Relaxed structures from a DFT study of interstitial Cu in Sb2Se3 (Pnma)

They can include metastable forms and reference structures, such as a clean host or a free molecule. Learned potentials proposed many of the starting structures, and made any amorphous part.

A periodic cell (CuSb24Se36, charge +1), relaxed in r2SCAN+rVV10:
61
Lattice="0 0 -11.609 0 -11.9659 0 -12.0115 0 0" pbc="T T T"
Sb -4.299 -4.973 -11.152
Sb -4.296 -8.992 -11.078
Sb -4.291 -0.954 -11.078
Se -10.497 -8.999 -11.001
Se -10.499 -5.018 -10.969
Se -10.501 -1.032 -11.002
Se -6.702 -4.991 -10.125
Se -6.704 -8.856 -10.037
Se -6.698 -1.117 -10.043
Sb -11.72 -10.992 -9.703
Sb -11.687 -7.013 -9.608
Sb -11.69 -3.007 -9.615
Cu -7.55 -10.979 -9.353
Se -3.476 -10.964 -9.296
Se -3.487 -6.96 -9.343
Se -3.487 -3.002 -9.343
Se -9.541 -10.974 -8.09
Se -9.493 -6.989 -8.068
Se -9.495 -2.998 -8.075
Sb -5.647 -6.93 -7.737
Sb -5.652 -2.993 -7.741
Sb -5.592 -10.94 -7.541
Se -0.599 -8.973 -7.292
Se -0.615 -4.978 -7.299
Se -0.598 -0.985 -7.296
Se -4.415 -8.873 -6.363
Se -4.438 -4.953 -6.377
Se -4.419 -1.028 -6.368
Sb -10.234 -4.997 -6.271
Sb -10.249 -8.918 -6.207
Sb -10.241 -1.07 -6.229
Sb -1.71 -6.959 -5.359
Sb -1.704 -2.975 -5.363
Sb -1.692 -10.944 -5.346
Se -7.471 -11.004 -5.175
Se -7.52 -7.02 -5.158
Se -7.52 -3.023 -5.163
Se -11.333 -10.965 -4.295
Se -11.316 -6.974 -4.343
Se -11.318 -2.989 -4.34
Sb -6.316 -8.981 -3.79
Sb -6.334 -5.016 -3.805
Sb -6.317 -1.045 -3.805
Se -2.48 -8.952 -3.553
Se -2.454 -4.97 -3.566
Se -2.484 -0.984 -3.559
Se -8.581 -8.97 -2.331
Se -8.573 -5.002 -2.295
Se -8.583 -1.026 -2.334
Sb -0.329 -8.926 -1.967
Sb -0.332 -0.965 -1.978
Sb -0.335 -4.947 -1.906
Se -5.427 -10.974 -1.453
Se -5.402 -7.003 -1.487
Se -5.4 -2.982 -1.485
Sb -7.892 -10.993 -0.644
Se -1.536 -10.92 -0.643
Se -1.557 -6.928 -0.619
Se -1.555 -2.951 -0.622
Sb -7.801 -6.963 -0.478
Sb -7.804 -3.058 -0.488

A periodic cell (CuSb24Se36, charge +3), relaxed in r2SCAN+rVV10 with forces of up to 0.18 eV/Å left:
61
Lattice="0 0 -11.609 0 -11.9659 0 -12.0115 0 0" pbc="T T T"
Sb -4.36 -5.255 -11.224
Sb -4.428 -9.268 -11.101
Sb -4.3 -1.239 -11.085
Se -10.555 -8.762 -10.966
Se -10.496 -4.79 -10.935
Se -10.311 -0.639 -10.906
Se -6.769 -5.206 -10.156
Cu -8.296 -11.378 -10.1
Se -6.863 -9.275 -9.993
Se -6.683 -1.293 -9.983
Sb -11.774 -10.713 -9.594
Sb -11.735 -6.766 -9.609
Sb -11.584 -2.769 -9.499
Se -3.601 -7.254 -9.41
Se -3.487 -3.227 -9.385
Se -3.468 -11.181 -9.334
Se -9.52 -10.776 -8.103
Se -9.541 -6.765 -8.042
Se -9.427 -2.763 -7.997
Sb -5.632 -3.181 -7.756
Sb -5.637 -11.156 -7.736
Sb -5.712 -7.121 -7.723
Se -0.629 -4.702 -7.373
Se -0.662 -8.777 -7.332
Se -0.655 -0.787 -7.287
Se -4.478 -9.109 -6.421
Se -4.43 -5.195 -6.421
Se -4.438 -1.2 -6.403
Sb -10.274 -4.747 -6.258
Sb -10.328 -8.616 -6.205
Sb -10.312 -0.791 -6.178
Sb -1.727 -2.757 -5.372
Se -7.49 -11.213 -5.257
Sb -1.726 -10.695 -5.349
Sb -1.733 -6.728 -5.298
Se -7.553 -7.204 -5.197
Se -7.527 -3.255 -5.177
Se -11.38 -10.75 -4.258
Se -11.296 -6.775 -4.34
Se -11.354 -2.768 -4.298
Sb -6.268 -9.187 -3.983
Sb -6.293 -1.234 -3.924
Sb -6.36 -5.2 -3.762
Se -2.527 -0.795 -3.564
Se -2.507 -8.722 -3.545
Se -2.474 -4.791 -3.542
Se -8.602 -9.108 -2.465
Se -8.602 -1.215 -2.416
Se -8.583 -5.174 -2.26
Sb -0.383 -0.746 -2.054
Sb -0.349 -8.729 -1.9
Sb -0.355 -4.74 -1.853
Se -5.361 -11.218 -1.67
Se -5.424 -7.235 -1.49
Se -5.395 -3.205 -1.53
Sb -7.812 -11.138 -1.017
Se -1.554 -10.721 -0.628
Se -1.592 -6.72 -0.579
Se -1.515 -2.721 -0.597
Sb -7.823 -7.168 -0.487
Sb -7.756 -3.239 -0.429

A periodic cell (CuSb24Se36, charge -1), relaxed in r2SCAN+rVV10 with forces of up to 0.12 eV/Å left:
61
Lattice="0 0 -11.609 0 -11.9659 0 -12.0115 0 0" pbc="T T T"
Sb -4.275 -1.085 -11.261
Se -10.385 -8.97 -11.16
Sb -4.19 -8.972 -11.168
Sb -4.256 -4.908 -11.24
Se -10.361 -4.91 -11.075
Se -10.37 -1.125 -11.118
Se -6.597 -8.986 -10.123
Se -6.602 -5.021 -10.092
Se -6.611 -0.986 -10.081
Sb -11.955 -10.719 -10.027
Sb -12.006 -7.246 -10.013
Sb -11.657 -3.007 -9.883
Se -3.443 -2.998 -9.381
Se -3.397 -10.887 -9.315
Se -3.416 -7.046 -9.31
Cu -1.738 -8.982 -9.113
Se -9.635 -10.901 -8.131
Se -9.627 -7.049 -8.11
Se -9.532 -2.972 -8.073
Sb -5.624 -10.925 -7.763
Sb -5.628 -2.97 -7.819
Sb -5.641 -6.976 -7.747
Se -0.721 -5.002 -7.245
Se -0.739 -0.924 -7.226
Se -0.743 -8.961 -6.916
Sb -10.179 -8.982 -6.372
Se -4.47 -8.947 -6.356
Sb -10.296 -5.033 -6.373
Se -4.448 -4.959 -6.432
Sb -10.305 -0.973 -6.378
Se -4.444 -0.973 -6.447
Sb -1.736 -2.957 -5.368
Sb -1.813 -10.99 -5.263
Sb -1.792 -6.867 -5.268
Se -7.506 -11.035 -5.173
Se -7.506 -7.011 -5.159
Se -7.514 -3.036 -5.194
Se -11.365 -2.961 -4.332
Se -11.445 -10.986 -4.173
Se -11.408 -6.917 -4.211
Sb -6.327 -9.023 -3.821
Sb -6.32 -5.01 -3.838
Sb -6.318 -1.058 -3.84
Se -2.578 -8.931 -3.463
Se -2.497 -4.89 -3.443
Se -2.526 -1.044 -3.447
Se -8.489 -4.987 -2.25
Se -8.476 -1.036 -2.251
Se -8.499 -8.993 -2.25
Sb -0.274 -8.953 -2.213
Sb -0.23 -4.893 -2.004
Sb -0.255 -1.023 -2.047
Se -5.316 -10.993 -1.507
Se -5.319 -6.981 -1.516
Se -5.315 -2.993 -1.418
Se -1.486 -10.938 -0.719
Se -1.489 -6.927 -0.697
Se -1.506 -2.974 -0.566
Sb -7.693 -11.013 -0.439
Sb -7.684 -7.009 -0.437
Sb -7.905 -3.04 -0.376

A periodic cell (CuSb24Se36, charge +2, atomic moments summing to 0.7 μB), relaxed in r2SCAN+rVV10:
61
Lattice="0 0 -11.609 0 -11.9659 0 -12.0115 0 0" pbc="T T T"
Sb -4.269 -0.991 -11.154
Sb -4.183 -8.963 -11.146
Sb -4.262 -4.964 -11.15
Se -10.537 -9.009 -10.983
Se -10.506 -5.01 -10.963
Se -10.505 -1.026 -10.969
Se -6.643 -4.992 -10.1
Se -6.646 -0.988 -10.094
Se -6.584 -8.954 -10.03
Sb -11.762 -11.04 -9.609
Sb -11.772 -6.944 -9.613
Sb -11.71 -3.008 -9.622
Se -3.434 -10.976 -9.349
Cu -8.877 -8.986 -9.284
Se -3.428 -6.968 -9.348
Se -3.448 -2.99 -9.347
Se -9.516 -10.975 -8.098
Se -9.516 -7.003 -8.111
Se -9.526 -2.991 -8.041
Sb -5.61 -10.952 -7.765
Sb -5.605 -6.96 -7.77
Sb -5.622 -2.975 -7.784
Se -0.667 -8.972 -7.296
Se -0.633 -4.996 -7.323
Se -0.631 -0.989 -7.31
Se -4.443 -8.949 -6.41
Se -4.447 -4.944 -6.399
Se -4.451 -0.987 -6.404
Sb -10.32 -8.966 -6.195
Sb -10.304 -4.904 -6.197
Sb -10.292 -1.058 -6.202
Sb -1.745 -10.973 -5.397
Sb -1.749 -6.949 -5.395
Sb -1.779 -2.98 -5.311
Se -7.543 -11.007 -5.202
Se -7.538 -7.022 -5.199
Se -7.547 -3.033 -5.173
Se -11.31 -3.001 -4.368
Se -11.368 -10.96 -4.316
Se -11.364 -6.986 -4.328
Sb -6.37 -9.006 -3.84
Sb -6.352 -5.03 -3.84
Sb -6.364 -1.022 -3.847
Se -2.52 -8.969 -3.593
Se -2.465 -4.965 -3.544
Se -2.472 -1.009 -3.546
Se -8.552 -8.983 -2.27
Se -8.539 -4.998 -2.254
Se -8.544 -1 -2.256
Sb -0.364 -8.95 -2.094
Sb -0.314 -4.967 -1.904
Sb -0.325 -0.975 -1.905
Se -5.335 -10.962 -1.49
Se -5.335 -7.003 -1.507
Se -5.347 -2.995 -1.503
Se -1.526 -10.925 -0.647
Se -1.53 -6.96 -0.648
Se -1.548 -2.963 -0.61
Sb -7.733 -11.014 -0.503
Sb -7.724 -6.978 -0.501
Sb -7.716 -3.014 -0.441

A periodic cell (CuSb24Se36, charge +3), relaxed in r2SCAN+rVV10 with forces of up to 0.18 eV/Å left:
61
Lattice="0 0 -11.609 0 -11.9659 0 -12.0115 0 0" pbc="T T T"
Sb -4.306 -0.937 -11.271
Sb -4.307 -8.967 -11.216
Sb -4.208 -4.945 -11.097
Se -10.523 -5.059 -10.93
Se -10.481 -1.044 -10.873
Se -10.467 -9.219 -10.726
Se -6.683 -4.967 -10.312
Se -6.645 -0.994 -10.164
Se -6.674 -8.921 -10.147
Sb -0.111 -11.147 -10.041
Sb -11.74 -3.062 -9.61
Se -3.435 -10.935 -9.472
Sb -11.738 -6.996 -9.532
Se -3.485 -6.916 -9.391
Se -3.475 -2.996 -9.404
Cu -10.167 -9.565 -8.379
Se -9.499 -7.115 -8.025
Se -9.545 -3.106 -8.033
Sb -5.568 -10.896 -7.818
Sb -5.638 -6.928 -7.76
Sb -5.646 -2.926 -7.789
Se -8.855 -11.349 -7.661
Se -0.673 -5.089 -7.317
Se -0.487 -9.101 -7.198
Se -0.629 -1.055 -7.243
Se -4.399 -8.873 -6.469
Se -4.431 -0.98 -6.487
Se -4.492 -4.911 -6.409
Sb -10.293 -5.069 -6.302
Sb -10.297 -1.254 -6.121
Sb -10.312 -8.942 -5.721
Sb -1.728 -11.058 -5.454
Se -7.63 -10.957 -5.526
Sb -1.828 -7.018 -5.324
Sb -1.794 -3.068 -5.325
Se -7.554 -6.957 -5.215
Se -7.571 -2.981 -5.249
Se -11.417 -3.144 -4.254
Se -11.41 -11.058 -4.234
Se -11.434 -6.992 -4.201
Sb -6.4 -4.952 -3.861
Sb -6.522 -1.033 -3.81
Sb -6.504 -8.834 -3.682
Se -2.495 -1.078 -3.559
Se -2.544 -9.043 -3.546
Se -2.521 -5.083 -3.514
Se -8.694 -9.009 -2.265
Se -8.618 -4.956 -2.307
Se -8.67 -0.915 -2.289
Sb -0.384 -8.963 -2.083
Sb -0.305 -1.159 -2.064
Sb -0.351 -5.042 -1.847
Se -5.488 -7.059 -1.738
Se -5.457 -2.85 -1.738
Se -5.393 -10.936 -1.51
Se -1.575 -11.053 -0.764
Se -1.54 -7.043 -0.573
Se -1.55 -3.027 -0.598
Sb -7.812 -6.906 -0.494
Sb -7.79 -2.967 -0.546
Sb -7.76 -10.953 -0.398

A periodic cell (CuSb24Se36, charge +2, atomic moments summing to 0.7 μB), relaxed in r2SCAN+rVV10 with forces of up to 0.10 eV/Å left:
61
Lattice="0 0 -11.609 0 -11.9659 0 -12.0115 0 0" pbc="T T T"
Sb -4.347 -5.245 -11.219
Sb -4.419 -9.253 -11.101
Sb -4.306 -1.229 -11.107
Se -10.551 -8.786 -10.965
Se -10.496 -4.808 -10.942
Se -10.358 -0.698 -10.899
Se -6.76 -5.196 -10.165
Cu -8.297 -11.419 -10.07
Se -6.844 -9.27 -10.015
Se -6.678 -1.309 -9.987
Sb -11.769 -10.737 -9.589
Sb -11.727 -6.782 -9.608
Sb -11.597 -2.787 -9.516
Se -3.574 -7.224 -9.409
Se -3.489 -3.211 -9.391
Se -3.474 -11.179 -9.339
Se -9.536 -10.776 -8.081
Se -9.533 -6.768 -8.046
Se -9.441 -2.776 -8.004
Sb -5.631 -3.181 -7.759
Sb -5.638 -11.15 -7.742
Sb -5.702 -7.12 -7.74
Se -0.654 -8.774 -7.316
Se -0.631 -4.728 -7.344
Se -0.648 -0.79 -7.286
Se -4.479 -9.104 -6.425
Se -4.429 -5.189 -6.421
Se -4.449 -1.193 -6.405
Sb -10.267 -4.753 -6.253
Sb -10.315 -8.619 -6.192
Sb -10.299 -0.791 -6.182
Sb -1.73 -10.694 -5.354
Sb -1.731 -2.753 -5.372
Se -7.494 -11.202 -5.252
Sb -1.74 -6.718 -5.301
Se -7.538 -7.179 -5.215
Se -7.524 -3.256 -5.187
Se -11.381 -10.754 -4.278
Se -11.313 -6.769 -4.33
Se -11.361 -2.778 -4.303
Sb -6.288 -9.173 -3.965
Sb -6.311 -1.232 -3.905
Sb -6.352 -5.195 -3.779
Se -2.524 -0.791 -3.565
Se -2.503 -8.728 -3.546
Se -2.474 -4.775 -3.536
Se -8.605 -9.091 -2.461
Se -8.618 -1.232 -2.431
Se -8.575 -5.183 -2.262
Sb -0.371 -0.734 -2.057
Sb -0.345 -8.727 -1.905
Sb -0.341 -4.723 -1.87
Se -5.385 -11.197 -1.645
Se -5.417 -7.227 -1.486
Se -5.399 -3.187 -1.522
Sb -7.852 -11.147 -0.995
Se -1.554 -10.721 -0.629
Se -1.569 -6.714 -0.583
Se -1.496 -2.708 -0.59
Sb -7.812 -7.177 -0.47
Sb -7.768 -3.244 -0.442

A periodic cell (CuSb24Se36, charge +1), relaxed in r2SCAN+rVV10 with forces of up to 0.18 eV/Å left:
61
Lattice="0 0 -11.609 0 -11.9659 0 -12.0115 0 0" pbc="T T T"
Sb -4.264 -8.933 -11.151
Sb -4.249 -4.954 -11.185
Sb -4.231 -0.947 -11.157
Se -10.528 -8.992 -10.974
Se -10.49 -5.008 -10.959
Se -10.58 -1.028 -11
Se -6.639 -8.98 -10.095
Se -6.656 -5.004 -10.147
Cu -8.606 -0.137 -10.027
Se -6.541 -1.192 -9.923
Sb -11.785 -10.935 -9.603
Sb -11.705 -6.99 -9.64
Sb -11.7 -3.042 -9.551
Se -3.442 -10.95 -9.351
Se -3.446 -6.967 -9.36
Se -3.437 -3.016 -9.356
Se -9.541 -10.981 -8.117
Se -9.525 -6.959 -8.055
Se -9.5 -2.972 -8.059
Sb -5.626 -10.983 -7.79
Sb -5.614 -6.975 -7.803
Sb -5.578 -3.027 -7.719
Se -0.636 -8.969 -7.318
Se -0.634 -4.961 -7.292
Se -0.646 -0.982 -7.294
Se -4.473 -8.958 -6.416
Se -4.414 -5.037 -6.362
Se -4.447 -0.99 -6.405
Sb -10.254 -4.959 -6.258
Sb -10.308 -8.852 -6.194
Sb -10.276 -0.988 -6.237
Sb -1.744 -10.916 -5.368
Sb -1.736 -2.975 -5.387
Sb -1.763 -6.928 -5.308
Se -7.544 -11.016 -5.237
Se -7.555 -7.02 -5.175
Se -7.534 -3.047 -5.177
Se -11.381 -10.948 -4.307
Se -11.333 -6.972 -4.342
Se -11.365 -2.966 -4.329
Sb -6.348 -9.015 -3.909
Sb -6.369 -1.024 -3.858
Sb -6.356 -5.025 -3.81
Se -2.535 -0.975 -3.585
Se -2.497 -8.936 -3.543
Se -2.46 -4.967 -3.536
Se -8.57 -8.951 -2.326
Se -8.579 -1.001 -2.311
Se -8.545 -4.998 -2.237
Sb -0.377 -0.928 -2.08
Sb -0.326 -8.922 -1.949
Sb -0.309 -4.91 -1.902
Se -5.365 -11.007 -1.475
Se -5.359 -6.999 -1.502
Se -5.351 -2.981 -1.504
Sb -7.82 -10.911 -0.668
Se -1.547 -10.916 -0.657
Se -1.533 -6.913 -0.617
Se -1.528 -2.925 -0.634
Sb -7.743 -3.041 -0.486
Sb -7.706 -6.973 -0.383

A periodic cell (CuSb24Se36, atomic moments summing to 0.5 μB), relaxed in r2SCAN+rVV10 with forces of up to 0.17 eV/Å left:
61
Lattice="0 0 -11.609 0 -11.9659 0 -12.0115 0 0" pbc="T T T"
Sb -3.996 -8.94 -11.205
Sb -4.244 -4.925 -11.169
Sb -4.255 -0.942 -11.18
Se -10.6 -9.112 -11.003
Se -10.517 -5.1 -10.969
Se -10.534 -1.087 -10.97
Se -6.624 -4.944 -10.103
Se -6.629 -0.954 -10.104
Se -6.572 -8.862 -9.971
Sb -11.858 -11.13 -9.645
Sb -11.783 -7.049 -9.598
Sb -11.707 -3.097 -9.623
Se -3.426 -10.929 -9.352
Cu -8.818 -9.213 -9.434
Se -3.398 -6.932 -9.357
Se -3.449 -2.947 -9.35
Se -9.607 -11.047 -8.093
Se -9.542 -7.122 -8.111
Se -9.502 -3.086 -8.078
Sb -5.647 -10.869 -7.819
Sb -5.611 -6.947 -7.84
Sb -5.606 -2.938 -7.761
Se -0.692 -9.035 -7.265
Se -0.633 -5.071 -7.334
Se -0.634 -1.075 -7.323
Se -4.477 -8.914 -6.418
Se -4.451 -4.903 -6.396
Se -4.478 -0.912 -6.414
Sb -10.277 -5.068 -6.251
Sb -10.319 -9.106 -6.206
Sb -10.284 -1.196 -6.227
Sb -1.757 -11.054 -5.381
Sb -1.762 -7.027 -5.383
Sb -1.774 -3.066 -5.311
Se -7.569 -10.97 -5.199
Se -7.566 -6.982 -5.186
Se -7.565 -2.986 -5.163
Se -11.33 -3.086 -4.357
Se -11.378 -11.052 -4.329
Se -11.379 -7.041 -4.332
Sb -6.374 -0.982 -3.852
Sb -6.414 -8.976 -3.814
Sb -6.373 -5.01 -3.825
Se -2.534 -9.033 -3.597
Se -2.469 -5.014 -3.529
Se -2.476 -1.076 -3.534
Se -8.557 -8.954 -2.214
Se -8.532 -4.975 -2.214
Se -8.536 -0.943 -2.218
Sb -0.366 -9.002 -2.073
Sb -0.287 -4.981 -1.923
Sb -0.292 -1.075 -1.937
Se -5.302 -10.904 -1.479
Se -5.318 -6.958 -1.509
Se -5.355 -2.951 -1.484
Se -1.544 -10.967 -0.654
Se -1.537 -7.026 -0.661
Se -1.546 -3.019 -0.6
Sb -7.698 -10.958 -0.434
Sb -7.679 -6.966 -0.413
Sb -7.738 -2.973 -0.432

A periodic cell (CuSb24Se36, atomic moments summing to 0.6 μB), relaxed in r2SCAN+rVV10:
61
Lattice="0 0 -11.609 0 -11.9659 0 -12.0115 0 0" pbc="T T T"
Sb -4.307 -8.956 -11.234
Sb -4.313 -4.958 -11.215
Sb -4.326 -0.987 -11.24
Se -10.508 -8.989 -10.989
Se -10.466 -5.003 -10.982
Se -10.459 -1.022 -10.836
Se -6.692 -8.984 -10.197
Se -6.728 -5.023 -10.17
Se -6.708 -1.012 -10.19
Sb -11.659 -6.982 -9.601
Sb -11.724 -10.904 -9.481
Sb -11.711 -3.092 -9.527
Se -3.507 -10.982 -9.438
Se -3.487 -6.994 -9.412
Se -3.576 -2.994 -9.404
Se -9.515 -10.948 -8.056
Se -9.509 -6.968 -8.056
Se -9.513 -2.994 -8.038
Sb -5.706 -10.915 -7.876
Sb -5.654 -6.96 -7.853
Sb -5.776 -3.012 -7.889
Se -0.632 -8.945 -7.358
Se -0.669 -0.976 -7.351
Se -0.647 -5.004 -7.334
Se -4.488 -8.962 -6.491
Se -4.519 -4.949 -6.498
Se -4.59 -0.986 -6.549
Sb -10.267 -8.923 -6.267
Sb -10.317 -4.94 -6.178
Sb -10.321 -1.006 -6.227
Sb -1.797 -10.911 -5.357
Sb -1.811 -2.954 -5.405
Se -7.561 -11.02 -5.264
Sb -1.785 -6.929 -5.303
Se -7.561 -7.038 -5.242
Se -7.583 -3.053 -5.239
Se -11.418 -10.958 -4.369
Se -11.383 -6.967 -4.352
Se -11.423 -2.951 -4.378
Sb -6.298 -1.045 -4.021
Sb -6.386 -9.017 -3.88
Sb -6.399 -5.04 -3.87
Se -2.759 -0.98 -3.742
Se -2.515 -4.934 -3.559
Se -2.503 -8.954 -3.539
Se -8.587 -9.012 -2.342
Se -8.595 -5.019 -2.327
Se -8.517 -1.044 -2.348
Sb -0.315 -8.902 -1.878
Sb -0.346 -4.95 -1.887
Cu -1.699 -1.58 -1.837
Se -5.399 -10.989 -1.57
Se -5.417 -7.003 -1.586
Se -5.396 -3.022 -1.559
Sb -11.461 -0.39 -1.643
Se -1.487 -10.893 -0.599
Se -1.563 -6.929 -0.636
Sb -7.798 -11.01 -0.546
Sb -7.8 -7.024 -0.522
Sb -7.782 -3.054 -0.508
Se -1.616 -3.28 -0.338

A periodic cell (CuSb24Se36, charge -1), relaxed in r2SCAN+rVV10:
61
Lattice="0 0 -11.609 0 -11.9659 0 -12.0115 0 0" pbc="T T T"
Sb -4.357 -8.998 -11.153
Sb -4.345 -5.098 -11.246
Sb -4.296 -1.089 -11.154
Se -10.628 -8.947 -10.881
Se -10.551 -4.99 -10.936
Se -10.527 -0.981 -10.949
Se -6.719 -9.016 -10.051
Se -6.687 -4.986 -10.108
Se -6.652 -1.064 -10.027
Sb -11.794 -11.003 -9.569
Sb -11.705 -2.966 -9.589
Sb -11.845 -6.915 -9.541
Se -3.49 -11.039 -9.369
Se -3.526 -6.996 -9.366
Se -3.469 -3.049 -9.365
Se -9.585 -10.935 -8.068
Se -9.615 -6.959 -8.072
Se -9.526 -2.95 -8.057
Sb -5.692 -11.043 -7.896
Sb -5.635 -3.011 -7.852
Sb -5.727 -6.886 -7.75
Se -0.69 -8.928 -7.277
Se -0.676 -4.916 -7.27
Se -0.67 -0.958 -7.258
Se -4.402 -8.966 -6.611
Se -4.456 -4.988 -6.391
Se -4.527 -1.014 -6.418
Sb -10.321 -8.954 -6.234
Sb -10.251 -4.991 -6.228
Sb -10.286 -0.96 -6.23
Se -7.632 -6.856 -5.387
Sb -1.746 -6.838 -5.363
Sb -1.8 -10.871 -5.263
Sb -1.758 -2.897 -5.324
Se -7.514 -10.997 -5.196
Se -7.605 -3.08 -5.218
Se -11.374 -10.927 -4.289
Se -11.364 -6.927 -4.319
Se -11.378 -2.936 -4.296
Sb -5.15 -9.836 -4.155
Cu -7.361 -8.674 -3.957
Sb -6.391 -1.04 -3.951
Sb -6.44 -5.064 -3.932
Se -2.412 -8.847 -3.514
Se -2.5 -4.912 -3.523
Se -2.515 -0.935 -3.502
Se -8.582 -1.025 -2.284
Se -8.595 -5.046 -2.247
Se -8.746 -8.974 -2.135
Sb -0.314 -0.921 -1.971
Sb -0.325 -4.901 -1.942
Sb -0.201 -8.899 -1.766
Se -5.402 -3.031 -1.492
Se -5.445 -11.039 -1.405
Se -5.442 -7.052 -1.438
Se -1.557 -10.887 -0.622
Se -1.565 -6.888 -0.629
Se -1.54 -2.903 -0.629
Sb -7.878 -10.982 -0.511
Sb -7.789 -3.048 -0.491
Sb -7.838 -7.033 -0.41

A periodic cell (CuSb24Se36, charge -1), relaxed in r2SCAN+rVV10:
61
Lattice="0 0 -11.609 0 -11.9659 0 -12.0115 0 0" pbc="T T T"
Sb -4.346 -0.993 -11.259
Sb -4.308 -8.971 -11.246
Sb -4.258 -4.949 -11.219
Se -10.545 -8.989 -10.972
Se -10.472 -4.999 -11.02
Se -10.439 -1.028 -10.786
Se -6.696 -8.991 -10.202
Se -6.711 -5.029 -10.18
Se -6.718 -1.014 -10.193
Sb -11.697 -6.964 -9.585
Sb -11.765 -3.105 -9.629
Sb -11.751 -10.929 -9.465
Se -3.529 -10.991 -9.434
Se -3.503 -7.003 -9.407
Se -3.577 -2.995 -9.399
Se -9.534 -10.937 -8.05
Se -9.53 -6.946 -8.063
Se -9.562 -3.019 -8.063
Sb -5.729 -10.917 -7.886
Sb -5.683 -6.973 -7.878
Sb -5.8 -3.031 -7.924
Se -0.644 -8.935 -7.373
Se -0.705 -0.981 -7.363
Se -0.691 -5.018 -7.284
Se -4.6 -0.998 -6.562
Se -4.504 -8.964 -6.508
Se -4.544 -4.958 -6.512
Sb -10.295 -8.912 -6.261
Sb -10.349 -4.92 -6.175
Sb -10.357 -1.018 -6.249
Sb -1.828 -2.972 -5.392
Se -7.557 -11.026 -5.257
Sb -1.855 -10.964 -5.276
Sb -1.786 -6.964 -5.284
Se -7.561 -7.044 -5.24
Se -7.582 -3.053 -5.249
Se -11.424 -10.954 -4.422
Se -11.442 -2.944 -4.372
Se -11.392 -6.98 -4.333
Sb -6.244 -1.046 -4.076
Sb -6.354 -9.018 -3.885
Sb -6.392 -5.041 -3.896
Se -2.729 -1.012 -3.667
Se -2.535 -4.949 -3.555
Se -2.509 -8.983 -3.495
Se -8.573 -9.008 -2.362
Se -8.486 -1.073 -2.358
Se -8.584 -5.022 -2.329
Sb -0.374 -4.938 -1.859
Sb -0.295 -8.992 -1.762
Cu -1.378 -1.384 -1.842
Se -5.398 -10.984 -1.577
Se -5.4 -7.007 -1.598
Se -5.385 -3.028 -1.55
Sb -11.219 -0.176 -1.616
Sb -7.841 -11.022 -0.605
Se -1.575 -6.91 -0.594
Se -1.528 -10.952 -0.547
Sb -7.78 -7.026 -0.533
Sb -7.773 -3.08 -0.493
Se -1.632 -3.192 -0.408

A periodic cell (CuSb24Se36, charge +3), relaxed in r2SCAN+rVV10 with forces of up to 0.12 eV/Å left:
61
Lattice="0 0 -11.609 0 -11.9659 0 -12.0115 0 0" pbc="T T T"
Sb -4.301 -9.01 -11.203
Sb -4.321 -0.98 -11.233
Sb -4.225 -4.995 -11.098
Se -10.548 -5.06 -10.886
Se -10.495 -1.024 -10.87
Se -10.493 -9.169 -10.795
Se -6.698 -5.009 -10.298
Se -6.716 -8.939 -10.126
Se -6.676 -1.034 -10.143
Sb -0.107 -11.11 -10.029
Sb -11.75 -3.043 -9.593
Se -3.45 -10.973 -9.453
Sb -11.785 -7.01 -9.499
Se -3.499 -6.957 -9.382
Se -3.491 -3.049 -9.389
Cu -8.962 -9.267 -9.011
Se -9.531 -7.076 -8.019
Se -9.567 -3.036 -7.986
Sb -5.584 -10.964 -7.783
Sb -5.656 -2.978 -7.779
Sb -5.654 -6.97 -7.74
Se -9.012 -11.063 -7.545
Se -0.666 -5.073 -7.303
Se -0.66 -9.042 -7.214
Se -0.664 -1.024 -7.21
Se -4.424 -8.929 -6.463
Se -4.424 -1.034 -6.479
Se -4.493 -4.958 -6.394
Sb -10.303 -4.99 -6.247
Sb -10.375 -8.956 -6.006
Sb -10.376 -1.207 -6.04
Se -7.573 -11.008 -5.491
Sb -1.787 -11.012 -5.418
Sb -1.827 -6.998 -5.351
Sb -1.837 -3.028 -5.293
Se -7.574 -7.006 -5.215
Se -7.569 -3.031 -5.215
Se -11.412 -3.095 -4.273
Se -11.456 -11.013 -4.236
Se -11.45 -7.006 -4.236
Sb -6.397 -5.023 -3.845
Sb -6.522 -1.106 -3.751
Sb -6.528 -8.911 -3.719
Se -2.566 -9.014 -3.536
Se -2.518 -5.024 -3.493
Se -2.524 -1.056 -3.522
Se -8.705 -9.053 -2.269
Se -8.63 -4.999 -2.305
Se -8.686 -0.963 -2.276
Sb -0.352 -8.907 -2.163
Sb -0.323 -1.106 -2.03
Sb -0.371 -5.025 -1.836
Se -5.502 -7.108 -1.703
Se -5.479 -2.899 -1.713
Se -5.397 -10.973 -1.483
Se -1.546 -11.005 -0.717
Se -1.536 -7.033 -0.575
Se -1.546 -2.998 -0.566
Sb -7.84 -6.968 -0.521
Sb -7.808 -3.043 -0.506
Sb -7.783 -11.018 -0.42
